Simulation summary

crystal & space group & case & method & result & measured \\
\hline
DyFeCu12 & Fm-3c & - & PBE & cell parameter a 11.53 angstrom & - \\
ordered Mg0.4Zn0.6Se0.6Te0.4 & Cm, No. 8 & - & HSE06 & cell parameter a 14.05 angstrom; length of lattice vector b 4.224 angstrom; cell parameter along the c axis 10.40 angstrom; ρ 4.570 g/cm^3; average distance from each atom to its closest neighbor 2.531 angstrom; cell angle beta (conventional cell) 119.8 ° & - \\
ordered TiSe0.5S0.5 & P-3m1, No. 164 & - & r²SCAN & cell parameter a 3.350 angstrom; cell parameter along the c axis 26.30 angstrom; ρ 5.374 g/cm^3; average distance from each atom to its closest neighbor 2.527 angstrom & - \\
Pb6CdTe7 & I4/mmm, No. 139 & - & r²SCAN & cell parameter a 4.595 angstrom; cell parameter along the c axis 45.11 angstrom; ρ 7.842 g/cm^3; average distance from each atom to its closest neighbor 3.161 angstrom & - \\
AuInS2 & P42/m, No. 84 & - & HSE06 & cell parameter a 6.380 angstrom; cell parameter along the c axis 6.778 angstrom; ρ 4.525 g/cm^3; average distance from each atom to its closest neighbor 2.351 angstrom; distance from sulfur to the closest atom in its first coordination shell 2.299 angstrom; maximum distance from S to its first-shell neighbors 2.505 angstrom & - \\
MoSn2 & Fddd, No. 70 & - & r²SCAN & cell parameter a 5.529 angstrom; length of lattice vector b 9.602 angstrom; cell parameter along the c axis 18.86 angstrom; ρ 8.848 g/cm^3; average distance from each atom to its closest neighbor 2.832 angstrom & - \\
In6N2P3Sb & Pm, No. 6 & - & r²SCAN & cell parameter a 5.686 angstrom; length of lattice vector b 3.985 angstrom; cell parameter along the c axis 12.26 angstrom; ρ 5.570 g/cm^3; average distance from each atom to its closest neighbor 2.364 angstrom; cell angle beta (conventional cell) 90.30 ° & - \\
C4N5S3 & P-1, No. 2 & P = 4 GPa & r²SCAN+D3(BJ) & cell parameter a 3.928 angstrom; length of lattice vector b 8.061 angstrom; cell parameter along the c axis 9.467 angstrom; ρ 2.534 g/cm^3; average distance from each atom to its closest neighbor 1.425 angstrom; distance from sulfur to the closest atom in its first coordination shell 1.614 angstrom & C4N5S3 (P-1): a = 4.446, b = 8.407, c = 9.671 Å (single crystal, 293 K, single-crystal X-ray diffraction, on the paper's own axes) \\
C4H5N3O5 & P-1, No. 2 & - & HSE06+D3 & cell parameter a 6.186 angstrom; length of lattice vector b 6.918 angstrom; ρ 1.773 g/cm^3; average distance from each atom to its closest neighbor 1.136 angstrom; distance from oxygen to the closest atom in its first coordination shell 0.971 angstrom; maximum distance from O to its first-shell neighbors 1.228 angstrom & a = 6.302, b = 6.923, c = 8.233 Å (single crystal, 170 K, single-crystal X-ray diffraction, on the paper's own axes) \\
chrysene (C18H12) & - & P = 1.5 GPa & HSE06+D3 & cell parameter a 22.09 angstrom; length of lattice vector b 5.847 angstrom; cell parameter along the c axis 8.080 angstrom; ρ 1.464 g/cm^3; average distance from each atom to its closest neighbor 1.146 angstrom; distance from carbon to the closest atom in its first coordination shell 1.078 angstrom & C18H12 (C2/c): b = 6.196 Å (X-ray diffraction, on the paper's own axes) \\
Pt4Pd5 & I4/mmm, No. 139 & - & r²SCAN & cell parameter a 9.982 angstrom; cell parameter along the c axis 2.759 angstrom; ρ 15.86 g/cm^3; average distance from each atom to its closest neighbor 2.718 angstrom; distance from palladium to the closest atom in its first coordination shell 2.718 angstrom; maximum distance from Pd to its first-shell neighbors 2.759 angstrom & - \\
C14H14N4O6 & P-1 & at 6 GPa & r²SCAN+D3(BJ) & cell parameter a 3.265 angstrom; length of lattice vector b 7.157 angstrom; cell parameter along the c axis 12.07 angstrom; ρ 2.004 g/cm^3; average distance from each atom to its closest neighbor 1.129 angstrom; distance from hydrogen to the closest atom in its first coordination shell 1.016 angstrom & C14H14N4O6 (P-1): a = 3.671, b = 7.603, c = 12.478 Å (single crystal, 100 K, single-crystal X-ray diffraction, on the paper's own axes) \\
La2Pd2Au3 & C2/m, No. 12 & under biaxial strain of -1.5% in the (010) plane & r²SCAN & cell parameter a 9.924 angstrom; length of lattice vector b 4.487 angstrom; cell parameter along the c axis 7.169 angstrom; ρ 11.95 g/cm^3; average distance from each atom to its closest neighbor 2.848 angstrom; distance from gold to the closest atom in its first coordination shell 2.808 angstrom & - \\
Pt3Cu4 & R3m, No. 160 & under biaxial strain of +1% in the (0001) plane & r²SCAN & cell parameter a 2.720 angstrom; cell parameter along the c axis 44.35 angstrom; ρ 14.72 g/cm^3; average distance from each atom to its closest neighbor 2.574 angstrom; distance from platinum to the closest atom in its first coordination shell 2.625 angstrom; maximum distance from Pt to its first-shell neighbors 2.892 angstrom & - \\
HfZr2Ag & P4/mmm, No. 123 & under biaxial strain of +1% in the (110) plane & r²SCAN & cell parameter a 3.183 angstrom; cell parameter along the c axis 8.503 angstrom; ρ 9.040 g/cm^3; average distance from each atom to its closest neighbor 3.055 angstrom; distance from silver to the closest atom in its first coordination shell 3.031 angstrom; maximum distance from Ag to its first-shell neighbors 3.183 angstrom & - \\
Pd5Ag2Cu2Sn3 & Imm2, No. 44 & under uniaxial strain of +1.2% in the [001] direction & r²SCAN & cell parameter a 3.980 angstrom; length of lattice vector b 11.87 angstrom; cell parameter along the c axis 8.300 angstrom; ρ 10.42 g/cm^3; average distance from each atom to its closest neighbor 2.724 angstrom; distance from silver to the closest atom in its first coordination shell 2.748 angstrom & - \\
Sr2Cu2ZrSe5 & C2/m, No. 12 & under uniaxial strain of +3% in the [010] direction & r²SCAN & cell parameter a 13.45 angstrom; length of lattice vector b 4.167 angstrom; cell parameter along the c axis 9.470 angstrom; ρ 5.491 g/cm^3; average distance from each atom to its closest neighbor 2.580 angstrom; distance from copper to the closest atom in its first coordination shell 2.405 angstrom & - \\
ZrTi7Au2Ag2 & I4mm & +0.75% biaxial strain in the (001) plane & r²SCAN & cell parameter a 4.304 angstrom; cell parameter along the c axis 22.87 angstrom; ρ 8.120 g/cm^3; average distance from each atom to its closest neighbor 2.837 angstrom; distance from zirconium to the closest atom in its first coordination shell 2.932 angstrom; maximum distance from Zr to its first-shell neighbors 3.045 angstrom & - \\
hcp ruthenium & - & under biaxial strain of -1.6% in the (0001) plane & r²SCAN & cell parameter a 2.664 angstrom; cell parameter along the c axis 4.310 angstrom; ρ 12.68 g/cm^3; average distance from each atom to its closest neighbor 2.647 angstrom; distance from ruthenium to the closest atom in its first coordination shell 2.647 angstrom; maximum distance from Ru to its first-shell neighbors 2.664 angstrom & unstrained Ru (hcp, P63/mmc): a = 2.7, c = 4.28 Å; unstrained Ru (hexagonal, P63/mmc): density 12.3 g/cm³ (298 K) \\
C5H10N10O2 & P-1, No. 2 & P = 2 GPa & HSE06+D3 & cell parameter a 6.860 angstrom; length of lattice vector b 7.596 angstrom; cell parameter along the c axis 9.884 angstrom; ρ 1.624 g/cm^3; average distance from each atom to its closest neighbor 1.128 angstrom; distance from hydrogen to the closest atom in its first coordination shell 1.026 angstrom & C5H10N10O2 (P-1): a = 7.296, b = 7.97, c = 10.126 Å (single crystal, 100 K, single-crystal X-ray diffraction, on the paper's own axes) \\
CaRh3Ge2 & P6/mmm, No. 191 & - & r²SCAN & cell parameter a 5.634 angstrom; cell parameter along the c axis 3.717 angstrom; ρ 8.031 g/cm^3; average distance from each atom to its closest neighbor 2.600 angstrom; distance from calcium to the closest atom in its first coordination shell 3.253 angstrom; maximum distance from Ca to its first-shell neighbors 3.717 angstrom & - \\
Cs2TaOBr5 & I4mm & at 3 GPa & HSE06 & cell parameter a 7.146 angstrom; cell parameter along the c axis 10.58 angstrom; ρ 5.298 g/cm^3; average distance from each atom to its closest neighbor 2.619 angstrom; distance from tantalum to the closest atom in its first coordination shell 1.735 angstrom; maximum distance from Ta to its first-shell neighbors 1.735 angstrom & - \\
TiNb3CN3 & P3m1, No. 156 & under uniaxial strain of -3.6% in the [11-20] direction & r²SCAN & cell parameter a 3.033 angstrom; cell parameter along the c axis 10.84 angstrom; ρ 7.472 g/cm^3; average distance from each atom to its closest neighbor 2.168 angstrom; distance from niobium to the closest atom in its first coordination shell 2.165 angstrom; maximum distance from Nb to its first-shell neighbors 2.297 angstrom & - \\
ordered ZrPtSe2.5Te1.5 & Pm, No. 6 & under uniaxial strain of +0.8% in the [100] direction & r²SCAN+rVV10 & cell parameter a 6.342 angstrom; length of lattice vector b 3.822 angstrom; cell parameter along the c axis 12.56 angstrom; ρ 7.372 g/cm^3; average distance from each atom to its closest neighbor 2.608 angstrom; distance from selenium to the closest atom in its first coordination shell 2.538 angstrom & - \\